Calculated properties

| crystal | space group | case | theory | remark | result | experiment |
|---|---|---|---|---|---|---|
| (11-20) Mg4SSe3 surface | P-6m2, no. 187 | slab thickness = 11.1 Å | DFT (r2SCAN) | - | calculated E_g^dir 2.858 eV | - |
| zinc-blende AlP | F-43m, no. 216 | - | AM05 | - | calculated energy band gap 1.50 eV | band gap 2.45 eV (300 K) |
| Bi2BrI5 | Cm, no. 8 | - | PBEsol+D3(BJ) | doubtful: it includes the strain energy of another functional's geometry | formation energy per atom -0.87 eV per atom | - |
| (110) LiGe2N3 surface | Cmc2_1, no. 36 | slab thickness = 14.3 Å | DFT (r2SCAN) | - | calculated energy band gap 2.98 eV | bulk LiGe2N3 (Cmc21): band gap 3.9 eV (powder, diffuse reflectance) |
| (0001) rhombohedral Bi surface | - | slab thickness = 15.5 Å | DFT (r2SCAN) | - | specific surface energy 0.17 J/m² | Bi (phase not stated): mean surface energy 0.55 J/m² (523 K) |
| BiSbSeTe2 | R3m, no. 160 | 2D sheet, 3 monolayers | DFT (LDA) | doubtful | conduction band minimum below the vacuum level 4.81 eV | - |
| trigonal Te | P3121 | (0001) surface, 6.0 Å film | DFT-PBEsol | - | calculated energy band gap 0.51 eV | bulk Te (P3121): band gap 0.33 eV (0 K) |
| cobalt copper germanide CoCuGe2 | Pmn2_1, no. 31 | (100) surface plane, slab thickness = 8.7 Å | DFT-PBEsol | - | D(E) averaged from about 0.2 eV below to about 0.2 eV above E_F 0.593 states/eV per atom | - |
| intermetallic CoAu3 | Pm-3m, no. 221 | - | DFT-PBE | not the ground state | D(E) averaged from about 0.4 eV below to about 0.4 eV above E_F 0.900 states/eV per atom; spin polarization near E_F -63.03 %; shear modulus (VRH average) 17.16 GPa; modulus of elasticity (Hill average) 49.42 GPa; largest local spin magnetic moment μ_spin 1.925 μB; enthalpy of mixing ΔH_mix with respect to pure Fm-3m gold and Fm-3m cobalt 223.4 meV/atom | - |
| rhombohedral MoS2 | - | 2D sheet, thickness 1 layer | LDA (VWN) | - | calculated E_g^dir 1.784 eV | - |
| hexagonal FeTe | P6_3/mmc, no. 194 | - | PET-OMat-S (machine-learned potential) | - | formation energy per atom 0.08 eV per atom | - |
| HfTi2CN2 | P-3m1, no. 164 | neutral missing Hf atom, 24 atoms/cell | LAK | - | D(E) averaged from about 0.4 eV below to about 0.4 eV above E_F 0.205 states/eV per atom | - |
| GaIn5N3As3 | P31m, no. 157 | Ge substituting for In (3-fold site), 20% Ge doping | DFT (r2SCAN) | - | D(E) averaged from about 0.4 eV below to about 0.4 eV above E_F 0.203 states/eV per atom | - |
| SiGe5N8 | R-3m, no. 166 | - | DFT-PBEsol | - | mean electronic dielectric constant ε_∞ 6.559; n_∞ (orientational average) 2.561; optical anisotropy Δn (n_e − n_o) -0.020 | - |
| Cd5S4Se | R3m, no. 160 | - | DFT-PBEsol | - | atomic volume 25.5 A^3/atom | - |
| SiGe7 | Cmm2, no. 35 | neutral H interstitial, Si-rich chemical potentials, 32 atoms per supercell, biaxial ε_∥ = -1% in (110) | DFT (LDA) | doubtful: it includes the strain energy of another functional's geometry | formation energy 1.32 eV | - |
| indium gallium phosphide InGa3P4 | Cm, no. 8 | - | WC | - | harmonic mean of the directional hole effective masses 0.202 mₑ | - |
| TaW | Cmmm | - | DFT (r2SCAN) | - | formation energy per atom -0.06 eV per atom | - |
| In2GaAlSbAs3 | Cm | - | DFT-PBE | - | atomic volume 28.2 A^3/atom | - |
| TaSn2SSe5 | - | sheet | DFT-PBEsol | doubtful | workfunction 5.69 eV | - |
| BaLiTeF | P4/nmm | - | DFT-PBEsol | - | atomic volume 24.0 A^3/atom | - |
| Mo2W2Se5Te3 | Cm, no. 8 | neutral W self-interstitial, relative to the pure elements, supercell of 24 atoms | DFT (LDA) | doubtful: it includes the strain energy of another functional's geometry | formation energy 4.14 eV | - |
| (110) thortveitite-type Mg2As2O7 surface | - | slab thickness = 15.3 Å | HSE06@PBE | - | conduction band minimum below the vacuum level 3.58 eV | - |
| tin silicide SnSi3 | P3m1, no. 156 | (11-20) surface plane, hydrogen-terminated film, 4.1 Å thick | HSE03 | - | calculated E_g^dir 3.600 eV | - |